DFT results

formula & symmetry & system & theory & remark & computed bandgap energy [eV] & observed \\
\hline
tetragonal SrFe₂As₂ & I4/mmm, #139 & (1 0 1) face, t_film = 7.5 Å & DFT-LDA & doubtful & 0.00 & - \\
β-GaAlO₃ & - & - & DFT-LDA & - & 3.06 & GaAlO3 (alloy, R-3c): band gap 6.45 eV (film, XPS energy-loss onset) \\
CdCl2-type CoCl₂ & R3̄m, #166 & 2D form, 2L & LDA (VWN) & - & 0.00 & CoCl2 (R-3m): band gap 3.9 eV (film, 1 layer, scanning tunnelling spectroscopy at low temperature) \\
C & R-3m & sheet, 3 layers & rev-vdW-DF2 & - & 0.00 & C (graphene): band gap 0.5 eV (monolayer, film, epitaxial layer periodically bonded to SiC substrate, grown at 1360 C; not free-standing graphene, angle-resolved photoemission) \\
orthorhombic LiNO₂ & Imm2, #44 & (1 1 0) face, t_film = 13.9 Å & revTPSS & - & 2.33 & - \\
zinc-blende SiGe & F-43m & (110) surface, 9.8 Å film, hydrogen-capped & HSEsol & - & 1.65 & Si0.5Ge0.5 (alloy, amorphous): optical gap 1.43 eV (film, hydrogenated a-Si,Ge:H, about 50 at.% Ge, magnetron sputtered, Tauc plot) \\
orthorhombic TiSiO₄ & Pmc2₁, #26 & - & HSE06 hybrid DFT & - & 5.48 & - \\
tetragonal CaH₂GeO₄ & I4̄2d, #122 & - & WC & - & 4.31 & - \\
HfZrTi2Si4Ge4 & P2 & - & r2SCAN meta-GGA & - & 0.00 & - \\
InLiO & - & (110) thin film, ~9 Å thick, indexed on the ordered crystal's axes, outermost In replaced by Ag & DFT (PBE) & - & 0.00 & - \\
CaCdCl4 & C2/m & - & PBE+D3 & - & 3.74 & - \\
monoclinic Pb₂Bi₂Fe₂ZrTiO₁₂ & C2, #5 & - & HSEsol & not the ground state & 2.49 & - \\
t-HfO₂ & - & (1 0 0) face, t_film = 5.4 Å & HSE06@PBE & - & 4.19 & bulk HfO2 (phase not stated): band gap 5.55 eV \\
VCrCl₆ & - & 2D form & r2SCAN meta-GGA & - & 0.00 & - \\
ZnCl2 & I-42d & - & HSE06@PBE & - & 5.64 & - \\
rhombohedral Sb₂STe₂ & R3m, #160 & - & DFT-LDA & - & 0.43 & - \\
trigonal CoNiAs₂ & P3̄m1, #164 & (112̄0) face, t_film = 5.4 Å & optB86b-vdW & - & 0.00 & - \\
monoclinic InSe & - & 2D form, 3L & r²SCAN+rVV10 & - & 1.68 & InSe (rhombohedral gamma, R3m): band gap 1.34 eV (few layers, 12 nm, photoluminescence) \\
HfGeO4 & Cmmm & (100) surface, 9.7 Å film & PBE0@PBE & - & 3.30 & - \\
tetragonal NaMgAs & P4/nmm, #129 & (0 0 1) face, t_film = 14.4 Å & DFT (PBEsol) & - & 0.97 & - \\
tetragonal YSc₂InN₄ & I4̄m2, #119 & - & DFT (PBEsol) & - & 0.68 & - \\
tetragonal MoSi₂ & - & (0 0 1) face, t_film = 3.9 Å & WC & - & 0.00 & - \\
monoclinic SnSi₂ & C2/m, #12 & (1 0 0) face, H-capped slab of thickness 6.2 Å & HSE06 hybrid DFT & - & 1.80 & - \\
Nb2W2S4TeSe3 & - & sheet & DFT (PBEsol) & - & 0.00 & - \\
monoclinic InSb₂S₄Cl & C2/m, #12 & 2D form, thickness 1 layer & PBE+D3(BJ) & - & 1.64 & bulk InSb2S4Cl (C2/m): band gap 1.8 eV (UV-vis diffuse reflectance) \\
trigonal GeSi₃ & P3m1, #156 & - & PBE0@PBE & - & 1.51 & - \\
tetragonal LaTeF & P4/nmm, #129 & - & HSE06 hybrid DFT & - & 1.14 & - \\
TiSiN2O & Cc & (010) surface, 8.7 Å film & HSE06 hybrid DFT & - & 2.97 & - \\
trigonal Cd₂PCl & P3m1, #156 & (112̄0) face, t_film = 6.4 Å & r2SCAN meta-GGA & - & 1.44 & - \\
HfTiO4 & I-4m2 & - & rSCAN & - & 2.55 & HfTiO4 (orthorhombic, Pbcn): optical gap 3.42 eV (film, annealed, indirect allowed transition, XPS Hf:Ti 0.38:0.62, optical absorption) \\
HgZnSSe & R3m & - & HSE06 hybrid DFT & - & 1.12 & - \\
CuIn2S4 & Fd-3m & - & DFT (PBEsol) & - & 0.00 & - \\